Calculated properties

Q: What does GGA-PBE give for Pb2HfNbO6 (P4/mmm, no. 123) (biaxial ε∥ = +1.5%, (100) plane)?
A: The energy relative to the unstrained cell is 6.457 meV/atom and the mean in-plane stress, positive in tension is 4.750 GPa.

Q: What does WC give for ZrTi3Si4 (Pmmm, no. 47)?
A: The density of states within about 0.2 eV of the Fermi level is 0.562 states/eV per atom.

Task: estimate the GGA-PBE result for LaCo2Ge2 (I4/mmm, no. 139).
Answer: resistivity times mean free path, ρλ (along c) 9.257 10⁻¹⁶ Ω m²

Q: What does r²SCAN+rVV10 give for HfTi4Se10 (P-3m1, no. 164) (pressure: 1.5 GPa)?
A: The density of states within about 0.4 eV of the Fermi level is 0.232 states/eV per atom.

Task: estimate the GGA-PBE result for Nb4C3N (Pm-3m, no. 221).
Answer: density of states within about 0.2 eV of the Fermi level 0.367 states/eV per atom

Task: estimate the MACE-MPA-0 (machine-learned potential) result for SnSi4C (P3m1, no. 156) (remark: doubtful: it relaxed to a cell whose proportions differ from the given one's by over 8%).
Answer: elastic constant C44 9.43 GPa, Poisson's ratio (Hill average) 0.414, Vickers hardness (empirical estimate) 1.723 GPa, longitudinal speed of sound in a polycrystal 4.612 km/s, transverse speed of sound in a polycrystal 1.768 km/s and elastic Debye temperature 226.0 K

Q: What does GGA-PBEsol give for InB3N4 (P3m1, no. 156)?
A: The lowest optical phonon at the zone centre (negative if imaginary) is 111.6 cm⁻¹.

Task: estimate the GW (G0W0@PBE) result for CsCaH3 (cesium calcium hydride) (Pm-3m, no. 221).
Answer: theoretical band gap 5.34 eV

Task: estimate the LAK result for diamond-cubic germanium (Fd-3m, no. 227).
Answer: volume 24.3 Å³ per atom
Measurements on Ge (Fd-3m) find a volume of 22.63 Å³/atom (298 K, diffraction).

Q: What does PBE+D3(BJ) give for Sb2STe2 (R3m, no. 160)?
A: The formation energy is -0.17 eV per atom.

Q: What does PBE+D3(BJ) give for TiSn2S3Se3 (P3m1, no. 156) (biaxial ε∥ = +1.6%, (0001) plane) (remark: doubtful: the gap is so narrow that the bands may be inverted)?
A: The electron effective mass is 0.80 electron masses.

Q: What does GGA-PBE give for V3NbC4 (Cmmm, no. 65)?
A: The volume is 9.6 Å³ per atom.